First-principles data

We ran r²SCAN on SnSiO4 (Cmmm) (remark: doubtful: two programs disagree under PBEsol; without LO-TO splitting) and found that its highest-frequency Γ mode without LO–TO splitting is 859 cm-1.
We ran GGA-PBEsol on RuCoZr₂Si₈ (#10) (at p = 2.5 GPa) and found that its electronic density of states near the Fermi level (within about 0.4 eV) is 0.353 states/eV per atom.
We ran PET-MAD-S 1.6 (machine-learned potential) on CaMgS₂ (#74) and found that its transverse wave speed cT in a polycrystalline solid is 4.155 km s⁻¹ and its θD from elastic constants is 501.3 K.
We ran GGA-PBE on Ge₁₅Si (#156) and found that its V/N is 23.7 Å^3/atom.
When Si₃CGe₂ (#156) is calculated with GGA-PBEsol, the electronic density of states near the Fermi level (within about 0.2 eV) is 0.141 states/eV per atom.
When MgCr₂O₄ (#141) is calculated with GGA-PBE, the theoretical direct band gap is 1.513 eV. Experimentally, MgCr2O4 (Fd-3m) has an optical gap of 1.95 eV (nanostructure, diffuse reflectance).
When CrSe (#194) is calculated with WC (remark: not the ground state), the net magnetic moment μ is 1.63 μ_B/atom.
When zavaritskite (BiOF) (P4/nmm) is calculated with DFT-LDA, the theoretical bandgap is 2.96 eV. In the lab, it shows an optical gap of 3.67 eV (from a Tauc plot for an indirect gap, at an unstated temperature, by diffuse reflectance, on a powder).
When CuO (#136) is calculated with r²SCAN, the electronic density of states near the Fermi level (within about 0.2 eV) is 0.979 states/eV per atom.
When HfSiO4 (Cmmm) is calculated with WC, the theoretical direct band gap is 1.767 eV.
When ReB₂ (#194) (at p = 8 GPa) is calculated with GGA-PBEsol, the a-axis length is 2.936 Å, the c-axis length is 13.86 Å, the ρ is 13.34 g cm⁻³, the average nearest-neighbor distance ⟨dNN⟩ is 1.884 Å and the mean bond length between the Re site and its 10 nearest neighbours is 2.310 Å. In the lab, ReB2 (hexagonal, P63/mmc) at ambient pressure shows a density of 12.68 g/cm³ (theoretical density).
When WMoS₂Se₂ (#156) (-1.2% (0001) biaxial strain) is calculated with PBE+D3(BJ), the energy difference ΔE with respect to the unstrained lattice is 4.418 meV per atom and the direction-averaged in-plane stress σip (positive for tension) is -3.183 GPa.
We ran CHGNet 0.3.0 (machine-learned potential) on Ni₃In₂Bi₂ (#12) (+3% (100) biaxial strain) and found that its V/N is 20.1 Å^3/atom.
When La2CuVS6 (Fm-3m) is calculated with GGA-PBE, the net magnetic moment μ is 0.07 μ_B/atom.
When tetragonal LaC₂ (uniaxial [001] strain of +0.8%) is calculated with MACE-MPA-0 (machine-learned potential), the energy difference ΔE with respect to the unstrained lattice is 1.153 meV per atom and the longitudinal stress in uniaxial tension (+) or compression (−) is 2.661 GPa.
We ran GGA-PBE on Zn₂SnSiO₆ (#146) (-2.4% (0001) biaxial strain) and found that its V/N is 10.2 Å^3/atom.